DFT results

r²SCAN gives hcp Hf [P63/mmc] (remark: without LO-TO splitting) a highest-frequency Γ mode without LO–TO splitting of 90 1/cm. PET-OMat-S (machine-learned potential) predicts that In₃BP₄ [No. 215] (remark: without LO-TO splitting) has a highest-frequency Γ mode without LO–TO splitting of 536 1/cm. PET-MAD-S 1.6 (machine-learned potential) gives Zr4C3Si [P63/mmc] (remark: without LO-TO splitting) a highest-frequency Γ mode without LO–TO splitting of 651 1/cm. vdW-DF-C09 predicts that 2H-SiGe (-1.5% axial strain in the [112̄0] direction) (remark: without LO-TO splitting) has a highest-frequency Γ mode without LO–TO splitting of 411 1/cm. Measurements on Si0.5Ge0.5 (diamond-type random alloy, Fd-3m) find a highest zone-centre phonon of 490 cm⁻¹ (film, 300 K, Raman scattering). SevenNet-l3i5+D3(BJ) (machine-learned potential) predicts that Y₂GeSiO₇ [No. 8] (remark: without LO-TO splitting) has a highest-frequency Γ mode without LO–TO splitting of 992 1/cm. PET-OMAD-S (machine-learned potential) gives In₂GaAl₄Sb₇ [No. 44] (remark: without LO-TO splitting) a highest-frequency Γ mode without LO–TO splitting of 317 1/cm. PBE gives FePtPdNi [No. 47] (remark: without LO-TO splitting) a highest-frequency Γ mode without LO–TO splitting of 221 1/cm. PET-MAD-S 1.6 (machine-learned potential) predicts that CsGeClI₂ [No. 25] (remark: without LO-TO splitting) has a highest-frequency Γ mode without LO–TO splitting of 276 1/cm. PBE gives YScAl2O6 [P-3m1] (remark: without LO-TO splitting) a highest-frequency Γ mode without LO–TO splitting of 792 1/cm. PET-OMat-S+D3(BJ) (machine-learned potential) predicts that Sc2YAlN4 [P4/mmm] (remark: without LO-TO splitting) has a highest-frequency Γ mode without LO–TO splitting of 787 1/cm. vdW-DF2 gives PbFCl-type BaFCl (remark: without LO-TO splitting) a highest-frequency Γ mode without LO–TO splitting of 283 1/cm. SevenNet-0+D3(BJ) (machine-learned potential) gives AlNbO4 [P-4m2] (remark: without LO-TO splitting) a highest-frequency Γ mode without LO–TO splitting of 718 1/cm. MEAM (force field) gives B1 AlN (+2% axial strain in the [111] direction) (remark: without LO-TO splitting) a highest-frequency Γ mode without LO–TO splitting of 427 1/cm. As measured, AlN (F-43m) has a highest zone-centre phonon of 646 cm⁻¹ (film, infrared spectroscopic ellipsometry). rev-vdW-DF2 gives AgPO₃ [No. 160] (remark: without LO-TO splitting) a highest-frequency Γ mode without LO–TO splitting of 1167 1/cm. PET-OMAD-S (machine-learned potential) gives Be₂Zn₃Se₂Te₃ [No. 160] (remark: without LO-TO splitting) a highest-frequency Γ mode without LO–TO splitting of 533 1/cm. Stillinger-Weber (force field) gives HgZnSeTe [R3m] (+1% uniaxial strain along [11-20]) (remark: without LO-TO splitting) a highest-frequency Γ mode without LO–TO splitting of 290 1/cm. BLYP predicts that Sn₂GeSeTe₂ [No. 164] (remark: without LO-TO splitting) has a highest-frequency Γ mode without LO–TO splitting of 137 1/cm. PBEsol gives TiSi [No. 65] (under biaxial strain of +0.75% in the (001) plane) (remark: without LO-TO splitting) a highest-frequency Γ mode without LO–TO splitting of 362 1/cm. PET-OMAD-S+D3(BJ) (machine-learned potential) gives chalcopyrite BeSnAs₂ (-0.5% axial strain in the [110] direction) (remark: without LO-TO splitting) a highest-frequency Γ mode without LO–TO splitting of 563 1/cm. PBEsol predicts that cubic PbTiO3 [Pm-3m] (remark: without LO-TO splitting) has a highest-frequency Γ mode without LO–TO splitting of 485 1/cm. In experiments on PbTiO3 (tetragonal perovskite, P4mm), the highest zone-centre phonon is 626.8 cm⁻¹ (ceramic, 300 K, unpolarised Raman). PBEsol predicts that Si₃Ge₂Sn [No. 156] (under biaxial strain of +1% in the (0001) plane) (remark: without LO-TO splitting) has a highest-frequency Γ mode without LO–TO splitting of 456 1/cm. PET-OMat-S (machine-learned potential) gives Mn₃NiAs [No. 123] (remark: not the ground state; without LO-TO splitting) a highest-frequency Γ mode without LO–TO splitting of 442 1/cm. PBEsol predicts that VFe2Al [Fm-3m] (remark: without LO-TO splitting) has a highest-frequency Γ mode without LO–TO splitting of 390 1/cm. PBE gives TeMoO6 [P4mm] (remark: without LO-TO splitting) a highest-frequency Γ mode without LO–TO splitting of 916 1/cm. GFN1-xTB (tight binding) predicts that WZrSe₄ [No. 187] (remark: without LO-TO splitting) has a highest-frequency Γ mode without LO–TO splitting of 271 1/cm. SevenNet-l3i5 (machine-learned potential) predicts that PbCaW2S6 [P4/mmm] (remark: without LO-TO splitting) has a highest-frequency Γ mode without LO–TO splitting of 487 1/cm. PBE+D3(BJ) predicts that In₂O₂ClBr [No. 25] (shear strain of +1.5% between the [100] and [001] directions) (remark: without LO-TO splitting) has a highest-frequency Γ mode without LO–TO splitting of 604 1/cm. Stillinger-Weber (force field) predicts that an atomically thin sheet of MoTe₂ (strained +0.5% along both in-plane axes) (remark: without LO-TO splitting) has a highest-frequency Γ mode without LO–TO splitting of 331 1/cm. MACE-MPA-0+D3(BJ) (machine-learned potential) gives HfGeSi₂O₈ [No. 10] (remark: without LO-TO splitting) a highest-frequency Γ mode without LO–TO splitting of 881 1/cm. PBEsol gives NaNbSe₂ [No. 194] (under biaxial strain of +2.4% in the (0001) plane) (remark: without LO-TO splitting) a highest-frequency Γ mode without LO–TO splitting of 304 1/cm. PBEsol gives Al₂NP [No. 156] (+2.4% axial strain in the [11̄00] direction) (remark: doubtful: the k-mesh, or the interpolation on it, may be too coarse; without LO-TO splitting) a highest-frequency Γ mode without LO–TO splitting of 643 1/cm. SevenNet-0 (machine-learned potential) predicts that PbSi3Ge4 [P3m1] (remark: doubtful: it relaxed to a cell whose proportions differ from the given one's by over 8%; without LO-TO splitting) has a highest-frequency Γ mode without LO–TO splitting of 437 1/cm.